- Pd4S (P-421c): rev-vdW-DF2 (remark: doubtful: it includes the strain energy of another functional's geometry) heat of formation -0.2 eV/atom; vs experimental value: formation enthalpy -16.5 kcal/mol (298 K)
- Ru7Rh3 (P-6m2): PBE (remark: doubtful: it includes the strain energy of another functional's geometry) heat of formation 0.0 eV/atom
- Bi2Sb2Se3Te2S (Pm): r²SCAN+D3(BJ) (remark: doubtful: it includes the strain energy of another functional's geometry) heat of formation -0.3 eV/atom
- NaSc3HgSb4 (P-43m): vdW-DF-C09 (remark: doubtful: it includes the strain energy of another functional's geometry) heat of formation -0.3 eV/atom
- AlTaO4 (C2/m): MACE-MPA-0 (machine-learned potential) heat of formation -3.1 eV/atom
- NaLiSi4N6 (Cm): PBE heat of formation -1.1 eV/atom
- NaNbO3 (R3c): PBEsol (remark: doubtful: it includes the strain energy of another functional's geometry) heat of formation -2.5 eV/atom; vs experimental value: NaNbO3 (Pbcm): formation enthalpy -1315.9 kJ/mol (298 K)
- PbSn2SSe2 (P-3m1): PBEsol heat of formation -0.5 eV/atom
- Ti2NbAl3 (P-3m1): PBEsol heat of formation -0.3 eV/atom
- HfZr2Si3N8 (P1): PET-OMAD-S (machine-learned potential) heat of formation -1.3 eV/atom
- In4AlAs5 (R3m): PBE heat of formation -0.3 eV/atom
- Al4Zr2C5 (R-3m): PET-MAD-S 1.6 (machine-learned potential) heat of formation -0.5 eV/atom
- InGaO3 (R32): RPBE heat of formation -1.6 eV/atom
- SnSi2Ge3 (P3m1): PBE heat of formation 0.1 eV/atom
- Ba2SrCaNb4O12 (I4/mmm): MS2 (remark: doubtful: it includes the strain energy of another functional's geometry) heat of formation -3.0 eV/atom
- ZnSnO3 (C2/m): PBE heat of formation -1.5 eV/atom
- AgPb4 (Ccce): SevenNet-l3i5 (machine-learned potential) (remark: doubtful: it relaxed to a cell whose proportions differ from the given one's by over 8%) heat of formation 0.0 eV/atom
- cubic CsO4Cl (F-43m): PBEsol heat of formation -0.7 eV/atom; vs experimental value: CsO4Cl (Pnma): formation enthalpy -443.1 kJ/mol, or -0.7654 eV/atom (298 K)
- ordered W0.5Mo0.5Si2 (Cmmm): AM05 (remark: doubtful: it includes the strain energy of another functional's geometry) heat of formation -0.6 eV/atom
- GaB5Sb6 (Cm): MACE-MPA-0 (machine-learned potential) heat of formation 0.3 eV/atom
- ordered Bi2S1.5Se1.5, atomically thin sheet: PET-OMat-S (machine-learned potential) (remark: doubtful: it includes the strain energy of another functional's geometry) heat of formation -0.3 eV/atom
- K3GaCl6 (Fm-3m): PET-OMat-S (machine-learned potential) heat of formation -1.7 eV/atom
- ordered Mg0.5Cd0.5S (P3m1): PET-MAD-S 1.6 (machine-learned potential) heat of formation -1.3 eV/atom
- Ge2Sb2Te5 (Cm): PBEsol heat of formation -0.1 eV/atom; vs experimental value: Ge2Sb2Te5 (layered tetradymite-like, P-3m1): formation enthalpy -96.16 kJ/mol, or -0.1107 eV/atom (298 K, silver-saturated, extrapolated from 455-505 K, EMF of galvanic cells)
- Bi4ZnCdS8 (I-4): PBE heat of formation -0.4 eV/atom
- MoTe2 (P21/m): PET-OMAD-S (machine-learned potential) (remark: doubtful: it includes the strain energy of another functional's geometry) heat of formation -0.2 eV/atom; vs experimental value: formation enthalpy -84 kJ/mol (powder, 298.15 K, quoted from O'Hare and Hope)
- CsTlMg2Cl6 (P-6m2): PBEsol heat of formation -1.8 eV/atom
- Ba2ZnCdO2Se2 (Pm): PBE heat of formation -1.6 eV/atom
- Cs5Sr2Sb3 (I4/mmm): PBEsol heat of formation -0.6 eV/atom
- CoWP (Pnma): PET-OMat-S (machine-learned potential) heat of formation -0.4 eV/atom
- Nb2WMo2 (R-3m): PBEsol heat of formation -0.1 eV/atom
- Cs3OCl (P63/mmc): PBE heat of formation -1.4 eV/atom